First-principles data

Crystal, Space group, Case, Functional, Remark, Result, measured
Ba2YO3F, P4/nmm, "(100) surface, 10.8 Å film", HSE12s, -, theoretical band gap 3.60 eV, -
Cs3RbAg2Bi2 intermetallic, Pm, "Vac_{Ag}⁰, 32-atom cell", r2SCAN, -, mean outward shift of the defect site's first shell of neighbours -0.004 Å; largest shift of a host atom 0.295 Å, -
Sr3Al2Sn2 intermetallic, Immm, -, r2SCAN, -, lattice constant a 4.494 Å; lattice constant b 4.986 Å; lattice constant c 19.94 Å; density 4.120 g/cm³; mean distance to the nearest neighbour 2.997 Å; shortest distance between two atoms 2.526 Å, "a = 4.465, b = 4.944, c = 19.795 Å (diffraction, on the paper's own axes)"
CoNiPtSi3, Pm, -, PET-OMat-S (machine-learned potential), -, transverse speed of sound in a polycrystal 2.747 km/s; elastic Debye temperature 394.8 K, -
TiV2Cr intermetallic, P4/mmm, "(110) surface, 8.3 Å film", HSE06, -, density of states within about 0.2 eV of the Fermi level 0.684 states/eV per atom, -
Mg11YCu intermetallic, C2/m, "Cu_{Mg}⁰ (next to 1 Cu, 12 Mg and 1 Y), 52-atom cell, from the pure elements", r2SCAN+SOC, doubtful: it includes the strain energy of another functional's geometry, formation energy 0.56 eV, -
copper molybdenum oxide CuMoO4, Cmcm, "O_{i}⁰, 36-atom cell, from the pure elements", r2SCAN+rVV10, -, formation energy 1.41 eV, -
lithium oxide LiO2, Pbca, "(001) surface, 11.0 Å film", vdW-DF-cx, doubtful: it includes the strain energy of another functional's geometry, surface energy 0.45 J/m², -
titanium selenide Ti5Se4, I4/m, "Si_{Ti} (12-fold site), 1 in 15", PBEsol, -, density of states within about 0.4 eV of the Fermi level 0.669 states/eV per atom, -
magnesium molybdenum nitride MgMoN2, P6_3/mmc, "Ir_{Mo}, 1 in 8", HSE06, -, theoretical gap between filled and empty levels 0.000 eV, -
RhSn4 intermetallic, I4_1/acd, "(001) surface, 5.8 Å film", PBEsol, -, theoretical band gap 0.00 eV, -
hafnium zirconium phosphide HfZr5P6, C2/m, "Ta_{Zr} (site 3 of 3), 1 in 15", r2SCAN, -, density of states within about 0.4 eV of the Fermi level 0.496 states/eV per atom, -
V2Rh2In, I4/mmm, -, PBEsol, -, volume 14.5 Å³ per atom, -
CaPdGa2Ge, I4mm, "(100) surface, 4.1 Å film", LDA, doubtful: it includes the strain energy of another functional's geometry, surface energy 1.19 J/m², -
Rh4Al intermetallic, I4/m, "(110) surface, 8.4 Å film", HSE06, -, density of states within about 0.2 eV of the Fermi level 0.613 states/eV per atom, -
BaSr, P-3m1, "(10-10) surface, 7.4 Å film", r2SCAN, doubtful, density of states within about 0.2 eV of the Fermi level 2.036 states/eV per atom, -